hybrid DFT (HSE06) gives HgPb2S2Te in I-4m2, No. 119 a calculated smallest direct gap of 1.401 eV.

hybrid DFT (HSE06) gives Sn4Au2La3 in C2/m, No. 12 a density of states within about 0.2 eV of the Fermi level of 0.418 states/eV per atom.

DFT (r2SCAN) gives CuY2Ge6 in Amm2, No. 38 a formation energy of -0.45 eV per atom.

hybrid DFT (HSE06) predicts that Mg2Ag3F7 in I4/mmm, No. 139 (at 16 GPa) has a calculated smallest direct gap of 4.022 eV and a median energy of the optical transitions of 13.70 eV.

PET-OMat-S (machine-learned potential) gives Si2CO6 in C2 (+1.5% biaxial strain in the (001) plane) an energy relative to the unstrained cell of 2.467 meV/atom and a mean in-plane stress, positive in tension of 2.371 GPa.

GLLB-SC predicts that β-acetonitrile (C2H3N) in Cmc21, No. 36 has a calculated band gap of 9.93 eV.

BEEF-vdW predicts that Nb9Zr in P4/mmm, No. 123 has a density of states within about 0.2 eV of the Fermi level of 1.606 states/eV per atom.

r2SCAN+SOC predicts that TiMo3W2PtAl in Pm (remark: doubtful: it includes the strain energy of another functional's geometry) has a formation energy of -0.20 eV per atom.

HISS gives PdFeS2 in P-6m2, No. 187 a calculated band gap of 0.00 eV.

DFT (PBEsol) predicts that Ga5N3Se3 in Pmm2, No. 25 has a formation energy of -0.42 eV per atom.

DFT (LDA) gives In2Ni3 in P-3m1, No. 164 a density of states within about 0.2 eV of the Fermi level of 0.809 states/eV per atom.

PBEsol+SOC predicts that NiIr2 in P-3m1, No. 164 (-1.5% biaxial strain in the (11-20) plane) has a density of states within about 0.2 eV of the Fermi level of 1.268 states/eV per atom and a mean Fermi velocity of 3.790 10⁵ m/s.

DFT (LDA) predicts that MgTe in R-3m, No. 166 has a volume of 31.1 Å³ per atom. When MgTe (P63mc) is measured, the volume is 33.00 Å³/atom (diffraction).

DFT (PBEsol) gives Sr3Ga3Ge2TaO14 in P321 (+3% biaxial strain in the (0001) plane, other dimensions held) an electron effective mass of 0.40 electron masses.

DFT (PBEsol) gives In2Sc3Ga2P7 in I4mm a density of states within about 0.4 eV of the Fermi level of 0.345 states/eV per atom.

DFT (r2SCAN) predicts that CdCu2Se4 in I41/a, No. 88 has a density of 6.224 g/cm³, a mean distance to the nearest neighbour of 2.415 Å, a lattice constant a of 7.060 Å, a lattice constant c of 11.89 Å and a mean distance from the Se site to its 2 nearest neighbours of 2.363 Å.

r2SCAN+D3(BJ) predicts that ZnPbTe2 in R3m, No. 160 (-1% biaxial strain in the (0001) plane) (remark: without LO-TO splitting) has a highest zone-center phonon of 214 cm⁻¹.

BEEF-vdW predicts that Co4TiZrSc2 in P4/mmm, No. 123 has a calculated band gap of 0.00 eV.

DFT (PBEsol) gives MnCsC3N3 in Fm-3m, No. 225 a volume of 15.5 Å³ per atom.

DFT (r2SCAN) gives V3Te4 in R-3, No. 148 (remark: without LO-TO splitting) a highest zone-center phonon of 278 cm⁻¹.

r2SCAN+D3(BJ) gives PtTaTe5 in Cmcm, No. 63 (-1.5% biaxial strain in the (010) plane) a density of states within about 0.4 eV of the Fermi level of 0.252 states/eV per atom, an energy relative to the unstrained cell of 6.257 meV/atom and a mean in-plane stress, positive in tension of -2.450 GPa.

HSE06+D3(BJ) gives C6H16ClN in P31c (at 2 GPa) a calculated band gap of 7.62 eV.

DFT (LDA) gives TiSnBa2O6 in P4/mmm, No. 123 (started as P4/mmm) a formation energy of -3.11 eV per atom.

DFT (PBEsol) gives MnAgIn2Te4 in I-42m (+1.5% biaxial strain in the (001) plane) a strain normal to the (001) plane of -2.329 %.